When Ca3Pt3Ni2PdGe6 (F222) is calculated with GGA-PBEsol, the longitudinal sound velocity vl (polycrystalline) is 4.116 km/s, the isotropic aggregate VS is 1.903 km/s and the Debye temperature (elastic) is 244.8 K.
When Hf2SnSiO8 (Imm2) is calculated with GGA-PBEsol, the longitudinal sound velocity vl (polycrystalline) is 6.725 km/s, the isotropic aggregate VS is 3.566 km/s and the Debye temperature (elastic) is 530.8 K.
We ran GGA-PBEsol on triclinic TaNb₂Si₅Ge (P1) and found that its longitudinal sound velocity vl (polycrystalline) is 7.180 km/s, its isotropic aggregate VS is 4.432 km/s and its Debye temperature (elastic) is 595.5 K.
When MgScIrNi (F-43m) is calculated with PET-OMat-S (machine-learned potential), the longitudinal sound velocity vl (polycrystalline) is 4.705 km/s, the isotropic aggregate VS is 2.365 km/s and the Debye temperature (elastic) is 316.4 K.
When orthorhombic Mn₃Fe₄Co₂Ni (Pmmm) is calculated with GGA-PBEsol (remark: doubtful), the longitudinal sound velocity vl (polycrystalline) is 6.424 km/s, the isotropic aggregate VS is 3.919 km/s and the Debye temperature (elastic) is 590.9 K.
When monoclinic CuIrRu₈Ni₆ (C2/m) is calculated with GGA-PBEsol, the longitudinal sound velocity vl (polycrystalline) is 6.294 km/s, the isotropic aggregate VS is 3.428 km/s and the Debye temperature (elastic) is 492.7 K.
We ran MACE-MPA-0 (machine-learned potential) on cubic HfTiMoNi (F-43m) and found that its longitudinal sound velocity vl (polycrystalline) is 4.841 km/s, its isotropic aggregate VS is 2.518 km/s and its Debye temperature (elastic) is 333.8 K.
When triclinic W₂Sn₂Te₅S₃ (P1) is calculated with r2SCAN+rVV10, the longitudinal sound velocity vl (polycrystalline) is 2.421 km/s, the isotropic aggregate VS is 1.263 km/s and the Debye temperature (elastic) is 140.9 K.
When K4ICl3 (Pm-3m) is calculated with AM05, the longitudinal sound velocity vl (polycrystalline) is 3.284 km/s, the isotropic aggregate VS is 1.874 km/s and the Debye temperature (elastic) is 187.3 K.
We ran HSE06 hybrid DFT on rock-salt SrPo and found that its longitudinal sound velocity vl (polycrystalline) is 3.019 km/s, its isotropic aggregate VS is 1.760 km/s and its Debye temperature (elastic) is 169.8 K.
We ran GGA-PBEsol on monoclinic Mo₃WRh₈ (Cm) and found that its longitudinal sound velocity vl (polycrystalline) is 6.358 km/s, its isotropic aggregate VS is 3.522 km/s and its Debye temperature (elastic) is 484.8 K.
When tetragonal ZnCdSi₂As₄ (I-4) is calculated with GGA-PBEsol, the longitudinal sound velocity vl (polycrystalline) is 4.963 km/s, the isotropic aggregate VS is 2.764 km/s and the Debye temperature (elastic) is 324.3 K.
When rock-salt BaPo is calculated with GGA-PBEsol, the longitudinal sound velocity vl (polycrystalline) is 2.783 km/s, the isotropic aggregate VS is 1.569 km/s and the Debye temperature (elastic) is 146.9 K.
When monoclinic FePtNi₄ (P2/m) is calculated with GGA-PBEsol, the longitudinal sound velocity vl (polycrystalline) is 5.580 km/s, the isotropic aggregate VS is 2.967 km/s and the Debye temperature (elastic) is 438.0 K.
We ran GGA-PBEsol on triclinic InGaTeS₅ (P1) (remark: doubtful: it relaxed to a cell whose proportions differ from the given one's by over 8%) and found that its longitudinal sound velocity vl (polycrystalline) is 2.744 km/s, its isotropic aggregate VS is 1.580 km/s and its Debye temperature (elastic) is 175.9 K.
When Hf2Zr4CO2 (C2/m) is calculated with GGA-PBEsol, the longitudinal sound velocity vl (polycrystalline) is 5.488 km/s, the isotropic aggregate VS is 2.853 km/s and the Debye temperature (elastic) is 380.3 K.
We ran GGA-PBEsol on monoclinic W₂Mo₂NbCrC₆ (Cm) (remark: doubtful: it relaxed to a cell whose proportions differ from the given one's by over 8%) and found that its longitudinal sound velocity vl (polycrystalline) is 7.928 km/s, its isotropic aggregate VS is 4.663 km/s and its Debye temperature (elastic) is 712.0 K.
When orthorhombic MnFe₅Ni₄ (Pmmm) is calculated with GGA-PBEsol (remark: doubtful), the longitudinal sound velocity vl (polycrystalline) is 6.369 km/s, the isotropic aggregate VS is 3.598 km/s and the Debye temperature (elastic) is 541.0 K.
We ran GFN1-xTB (tight binding) on AlGa4NP4 (Cm) and found that its longitudinal sound velocity vl (polycrystalline) is 5.829 km/s, its isotropic aggregate VS is 3.305 km/s and its Debye temperature (elastic) is 401.6 K.
When half-Heusler TiCoAs is calculated with SevenNet-l3i5+D3(BJ) (machine-learned potential), the longitudinal sound velocity vl (polycrystalline) is 5.416 km/s, the isotropic aggregate VS is 2.708 km/s and the Debye temperature (elastic) is 371.9 K.
We ran PET-MAD-S 1.6 (machine-learned potential) on cubic ZrRhAs (F-43m) and found that its longitudinal sound velocity vl (polycrystalline) is 5.234 km/s, its isotropic aggregate VS is 2.570 km/s and its Debye temperature (elastic) is 322.9 K.
When cubic SnPtGe (F-43m) is calculated with PET-MAD-S 1.6 (machine-learned potential), the longitudinal sound velocity vl (polycrystalline) is 3.379 km/s, the isotropic aggregate VS is 1.392 km/s and the Debye temperature (elastic) is 171.5 K.
When orthorhombic SnSi₃Ge₄C₈ (Fmm2) is calculated with GGA-PBEsol, the longitudinal sound velocity vl (polycrystalline) is 8.664 km/s, the isotropic aggregate VS is 5.373 km/s and the Debye temperature (elastic) is 776.6 K.
We ran r2SCAN meta-GGA on tetragonal BaSr₃In₄P₄ (I4mm) and found that its longitudinal sound velocity vl (polycrystalline) is 3.887 km/s, its isotropic aggregate VS is 2.295 km/s and its Debye temperature (elastic) is 243.3 K.
When cubic CrCo₃ (Pm-3m) is calculated with MEAM (force field), the longitudinal sound velocity vl (polycrystalline) is 5.970 km/s, the isotropic aggregate VS is 2.981 km/s and the Debye temperature (elastic) is 446.7 K.
We ran GGA-PBEsol on La6Ag3Au (Amm2) and found that its longitudinal sound velocity vl (polycrystalline) is 2.945 km/s, its isotropic aggregate VS is 1.554 km/s and its Debye temperature (elastic) is 171.8 K.
When cubic Cs₂AgIrCl₆ (Fm-3m) is calculated with PET-OMat-S (machine-learned potential), the longitudinal sound velocity vl (polycrystalline) is 2.796 km/s, the isotropic aggregate VS is 1.188 km/s and the Debye temperature (elastic) is 132.0 K.
When rhombohedral SrTiO₃ (R3m) is calculated with rigid-ion Morse (force field) (remark: doubtful), the longitudinal sound velocity vl (polycrystalline) is 7.677 km/s, the isotropic aggregate VS is 4.370 km/s and the Debye temperature (elastic) is 630.4 K. When SrTiO3 (Pm-3m) is measured, the Debye temperature is 515 K (from heat capacity below 9 K, on a single crystal). When SrTiO3 (perovskite, Pm-3m) is measured, the longitudinal speed of sound is 8.03 km/s (isotropic aggregate value) and the transverse speed of sound is 4.778 km/s (298 K, Hill average of single-crystal elastic constants, ultrasonic pulse).
When cubic TaRuCoGa (F-43m) is calculated with SevenNet-0 (machine-learned potential), the longitudinal sound velocity vl (polycrystalline) is 4.609 km/s, the isotropic aggregate VS is 1.606 km/s and the Debye temperature (elastic) is 224.4 K.
We ran HSE06 hybrid DFT on orthorhombic Rh₂Ir₃Pt₃ (C222) and found that its longitudinal sound velocity vl (polycrystalline) is 5.207 km/s, its isotropic aggregate VS is 2.824 km/s and its Debye temperature (elastic) is 387.0 K.
When monoclinic InAl₄As₃Sb₂ (C2) is calculated with GGA-PBEsol, the longitudinal sound velocity vl (polycrystalline) is 4.869 km/s, the isotropic aggregate VS is 2.711 km/s and the Debye temperature (elastic) is 302.6 K.
We ran r2SCAN meta-GGA on Cu3NiSe4 (P-43m) and found that its longitudinal sound velocity vl (polycrystalline) is 2.771 km/s, its isotropic aggregate VS is 1.473 km/s and its Debye temperature (elastic) is 179.1 K.